[DFT (LDA)] TiNbRh4Al2 in Pmm2 (remark: doubtful: the average over energy may be far from the value at the Fermi level itself, and can even change the other way): DOS near E_F (about ±0.2 eV) = 0.748 states/eV per atom
[TPSS] SiC in C2/m, -2.4% uniaxial strain along [100]: energy difference ΔE with respect to the unstrained lattice = 8.096 meV/atom, axial stress under uniaxial loading (tensile positive) = -9.865 GPa
[PET-OMAD-S (machine-learned potential)] TiSi2C3 in P3m1: lowest ω_opt(Γ) (< 0 if imaginary) = 69.36 cm^-1
[HISS] MoN in P63/mmc, +2.4% biaxial strain in the (11-20) plane: mean atomic volume = 10 Å^3/atom [lab value: unstrained MoN (P63mc): volume 10.01 Å³/atom (diffraction)]
[DFT-r2SCAN] Cd2GeSiAs3P in P1: average distance between As and its 4 nearest neighbours = 2.524 angstrom
[DFT-r2SCAN] Ti2VRh intermetallic in #123: calculated band gap = 0.0 eV
[HISS] BiTi2SbAs2 in #8: mean atomic volume = 19 Å^3/atom
[PET-OMAD-S (machine-learned potential)] TaCu2 intermetallic in #71: formation energy from the elements = 0.1 eV per atom
[DFT-HSE06] Rh5Cu intermetallic in #123, at 16 GPa (remark: without LO-TO splitting): highest Γ-point phonon frequency = 292 cm^-1
[HSE06+D3(BJ)] orthorhombic CuGeO3 in Pmma, -0.5% uniaxial strain along [010] (remark: not the ground state): lowest ω_opt(Γ) (< 0 if imaginary) = 55.77 cm^-1
[DFT-PBEsol] Hf2ZrIr6Pt3 intermetallic in #12, +0.75% biaxial strain in the (001) plane: DOS near E_F (about ±0.4 eV) = 0.526 states/eV per atom, energy difference ΔE with respect to the unstrained lattice = 3.350 meV/atom, ⟨σ_∥⟩ (tension positive) = 4.579 GPa
[DFT-PBEsol] MgBe3SeTe3 in #160 (remark: without LO-TO splitting): highest Γ-point phonon frequency = 535 cm^-1
[DFT-PBEsol] NiAs-type ScTe: DOS near E_F (about ±0.2 eV) = 0.796 states/eV per atom
[DFT-PBEsol] BaSnZr2O6 in Imm2: directionally averaged hole effective mass (harmonic mean) = 1.008 m₀
[PET-OMat-S (machine-learned potential)] niobium germanide (Nb7Ge) in #200: lowest ω_opt(Γ) (< 0 if imaginary) = 106.0 cm^-1
[DFT-r2SCAN] yttrium gallium silicide (YGaSi2) in #123: DOS near E_F (about ±0.2 eV) = 0.360 states/eV per atom, ħω_p (directional average) = 7.612 eV, ω_p (basal plane) = 7.614 eV, ħω_p,c = 7.610 eV, direction-averaged resistivity scaling figure of merit (ρ_0λ) = 9.401 10⁻¹⁶ Ω m², product of resistivity and electron mean free path in the ab plane = 9.434 10⁻¹⁶ Ω m²
[DFT-r2SCAN] K6B2AsP3 in P1: conduction-band effective mass = 0.68 m₀
[GW (G0W0 from r2SCAN)] strontium lithium antimonide (SrLiSb) in #187: calculated smallest direct gap = 1.870 eV
[DFT-PBEsol] potassium magnesium antimonide (KMgSb) in #129: lowest ω_opt(Γ) (< 0 if imaginary) = 75.31 cm^-1, directionally averaged lattice thermal conductivity κ_L at room temperature = 3.255 W/(m·K), κ_L (⊥ c, 300 K) = 4.185 W/(m·K), phonon thermal conductivity along the c-axis at room temperature = 1.395 W/(m·K), average lattice thermal conductivity of the isotopically pure crystal at room temperature = 3.318 W/(m·K)
[DFT-PBEsol] Sc4HfAg intermetallic in #123: formation energy from the elements = -0.1 eV per atom
[WC] ScTiCo4Al2 intermetallic in #123: DOS near E_F (about ±0.2 eV) = 0.704 states/eV per atom, spin polarisation in the vicinity of the Fermi level = 23.02 %, maximum spin magnetic moment on a single atom = 0.136 μB
[PBE0] InAlSi2O7 in #5: calculated band gap = 6.2 eV
[rVV10] beta-KrF2 in P42/mnm: mean atomic volume = 20 Å^3/atom
[r2SCAN+D3(BJ)] Hf4Al intermetallic in #87: mean atomic volume = 21 Å^3/atom